Q: What does HISS give for ordered Mg0.4Zn0.6S0.2Se0.8(11-20) surface (space group R3m) (8.0 Å film)?
A: The theoretical lowest direct band-gap energy E_dir is 3.730 eV.

Task: estimate the SevenNet-0 (machine-learned potential) result for an Ag_Al× center (5-fold site) in AgAl3Ba (space group I4mm) (25-atom cell, from the pure elements).
Answer: E_form 0.18 eV

Task: estimate the DFT-LDA result for a film with its surfaces parallel to the (001) planes of O2Zr (about 8 Å thick, with Se for the outermost O).
Answer: CBM depth below vacuum 5.33 eV

Q: What does PET-OMat-S (machine-learned potential) give for a Nb_Ta× center (14-fold site) in ordered Ta1.5Nb0.5Mo (space group P4/mmm) (24-atom cell, from the pure elements)?
A: The E_form is 0.07 eV.

Q: What does r²SCAN give for InScZr (space group P63/mmc) (remark: doubtful: the cells may differ in a second way, such as a distortion that only some of them made, so their differences needn't come from the stated change)?
A: The N(E) within ~0.2 eV of EF is 1.343 states/eV per atom.

Task: estimate the r²SCAN result for an Ag_Rh center in PtRh2Sc (space group P4/mmm) (6.25% Ag).
Answer: lattice parameter a 3.948 Å, unit-cell parameter c 3.900 Å, avg. dopant–NN distance (12 neighbors) 2.816 Å and volume change per atom 0.746 %

Q: What does BLYP give for In6BiSb2Se3 (space group C2/m) (remark: doubtful: it includes the strain energy of another functional's geometry)?
A: The ΔE_mix vs. P4/mmm In2SbSe and P4/mmm In2BiSe is 0.464 meV/atom.

Task: estimate the GGA-PBEsol result for a neutral Al interstitial in In3Al5P8 (space group R3m) (48-atom cell, from the pure elements).
Answer: E_form 2.84 eV

Q: What does rMS-RPBEl give for the (10-10) surface of Sc6IrSb2 (space group P-62m) (19.8 Å film) (remark: doubtful: it includes the strain energy of another functional's geometry)?
A: The γ_surf is 0.97 J m-2.

Task: estimate the HSE result for CaLa2Zn(110) surface (space group P4mm) (10.3 Å film).
Answer: N(E) within ~0.2 eV of EF 0.831 states/eV per atom

Task: estimate the r²SCAN result for a film with its surfaces parallel to the (100) planes of GaPd2Sr2 (about 10 Å thick (on the ordered crystal's own axes), with Ba for the outermost Sr).
Answer: N(E) within ~0.2 eV of EF 0.555 states/eV per atom

Q: What does TM give for Pb3P2Se6 (space group P-3)?
A: The volume per atom is 28.1 Å3/atom.

Task: estimate the TASK result for a neutral Cu interstitial in Y2MnSe4 (space group Fd-3m) (28-atom cell) (remark: doubtful: the moment doesn't fit the electron count, so bands are partly filled on this k-mesh).
Answer: net magnetic moment of the simulation cell (spin only) 20.33 μ_B and largest on-site spin moment 4.561 μ_B

Q: What does WC give for Ni3Rb2S4(110) surface (space group Fmmm) (5.0 Å film) (remark: doubtful: the gap is so narrow that the bands may be crossed or inverted)?
A: The theoretical lowest direct band-gap energy E_dir is 0.024 eV.

Task: estimate the HSE result for Ge2Mn2Yb (space group I4/mmm) (remark: doubtful: it includes the strain energy of another functional's geometry).
Answer: E_f -0.13 eV/atom

Q: What does HSE give for a Se_Te center in BiTeY2 (space group R-3m) (1 in 7)?
A: The energy of substitution is -0.63 eV.

Q: What does HISS give for the (11-20) surface of Ca3La2 (space group R-3m) (7.5 Å film)?
A: The N(E) within ~0.2 eV of EF is 1.007 states/eV per atom.

Task: estimate the rev-vdW-DF2 result for a Li_Zn center in BaBi2Zn2 (space group P-3m1) (1 in 12).
Answer: N(E) within ~0.4 eV of EF 0.224 states/eV per atom

Q: What does GGA-PBEsol give for a Hf_La center in LaPdZn (space group P31m) (1 in 9)?
A: The N(E) within ~0.4 eV of EF is 0.670 states/eV per atom.

Q: What does r²SCAN give for Hf2N3Sc2(001) surface (space group C2/m) (10.8 Å film)?
A: The N(E) within ~0.2 eV of EF is 0.386 states/eV per atom.

Task: estimate the HISS result for ordered In1.5Ga0.5NAs(010) surface (space group Cm) (5.7 Å film) (remark: doubtful: it includes the strain energy of another functional's geometry).
Answer: γ_surf 0.78 J m-2

Task: estimate the HSE result for a Se_S center in a sheet of S2Zr (3.12% Se).
Answer: height difference Δz between the highest and lowest atoms 3.083 Å, avg. dopant–NN distance (3 neighbors) 2.694 Å and change in the in-plane area per atom 0.195 %

Q: What does DFT-LDA give for α-O5V2 (space group Pmmn) (remark: doubtful: it relaxed to a cell whose proportions differ from the given one's by over 8%)?
A: The volume per atom is 11.7 Å3/atom.
Experiment gives it a volume of 12.91 Å³/atom (diffraction).

Q: What does GGA-PBEsol give for a Se_i× center in ordered Mg0.125Zn0.875S0.5Se0.5 (space group P1) (32-atom cell, from the pure elements)?
A: The E_form is 1.85 eV.